## Ni4PtZr in F-43m, no. 216, P = 2.5 GPa
r2SCAN results
atomic volume: 12.5 Å^3/atom

## KO3Ta in Cmmm, no. 65
PBEsol results
atomic volume: 13.3 Å^3/atom
experiment: KO3Ta (Pm-3m): volume 12.69 Å³/atom (298 K, diffraction)

## LaRhSiN in P4/nmm
r2SCAN+SOC results
atomic volume: 16.4 Å^3/atom

## HfNb2 in P-62m, no. 189
PET-OMat-S (machine-learned potential) results
atomic volume: 19.9 Å^3/atom

## C2HgN2S2 in C2/m, no. 12
optPBE-vdW results
atomic volume: 20.8 Å^3/atom
experiment: volume 20.12 Å³/atom (diffraction)

## C3Si2Ti in P3m1, no. 156, +0.5% equibiaxial strain in (10-10)
rSCAN results
atomic volume: 11.3 Å^3/atom

## GaMgTiZn in Pmmm, no. 47
r2SCAN results
atomic volume: 16.0 Å^3/atom

## Co2NbRu in P4/mmm, no. 123
r2SCAN+rVV10 results
atomic volume: 12.7 Å^3/atom

## CsNbRb2S4 in I-42m, no. 121
PBEsol results
atomic volume: 40.0 Å^3/atom

## HfIr2Sc2 in P-3m1, no. 164
LDA results
atomic volume: 18.7 Å^3/atom

## AgCu2SbTe4 in I-42m, no. 121
MACE-MPA-0 (machine-learned potential) results
atomic volume: 30.5 Å^3/atom

## Ba2Ir in P6_3mc, no. 186
HSE12 results
atomic volume: 45.0 Å^3/atom

## ordered Ge0.625Si0.375 in R3m, no. 160
HSE06 results
atomic volume: 21.8 Å^3/atom

## MgS3Zn2 in P-3m1, no. 164
MACE-MPA-0 (machine-learned potential) results
atomic volume: 16.9 Å^3/atom

## AgAu2Zn in P4/mmm, no. 123
rMS-RPBEl results
atomic volume: 16.4 Å^3/atom

## GeS4Sc2 in C2/m, no. 12
PBEsol results
atomic volume: 20.9 Å^3/atom

## SrAg5 in F-43m
MACE-MPA-0 (machine-learned potential) results
atomic volume: 21.8 Å^3/atom
experiment: SrAg5 (P6/mmm): volume 21.47 Å³/atom (diffraction)

## Al4As3Bi in P-43m, no. 215
r2SCAN results
atomic volume: 24.9 Å^3/atom

## β-O2Pt
PBEsol results
atomic volume: 10.6 Å^3/atom

## NbPd2 in Immm, no. 71, -3% equibiaxial strain in (100)
PET-OMat-S (machine-learned potential) results
atomic volume: 15.6 Å^3/atom

## BaGa2B2O7 in R32
r2SCAN results
atomic volume: 15.6 Å^3/atom
experiment: BaGa2B2O7 (Cmcm): volume 12.36 Å³/atom (diffraction)

## K2PdH2 in I4/mmm
MS2 results
atomic volume: 20.7 Å^3/atom

## HfO4Sn in Cmmm, no. 65, -0.5% equibiaxial strain in (001)
r2SCAN results
atomic volume: 12.2 Å^3/atom

## BaSrAuAg in F-43m
MS2 results
atomic volume: 30.2 Å^3/atom